Simulation summary

- CrCuK4S4 (space group I222), +2% biaxial strain in the (001) plane: LDA volume 24.2 Å3/atom
- HfNbO4 (space group R-3m): SevenNet-l3i5 (machine-learned potential) volume 10.8 Å3/atom
- InS (space group I4/mcm), +1.5% uniaxial strain along [001]: PBE volume 26.5 Å3/atom; vs experimental value: unstrained InS (Pnnm): volume 23.29 Å³/atom (diffraction)
- Y2AgO4 (space group I4/mmm), at 8 GPa: PET-OMAD-S (machine-learned potential) volume 12.4 Å3/atom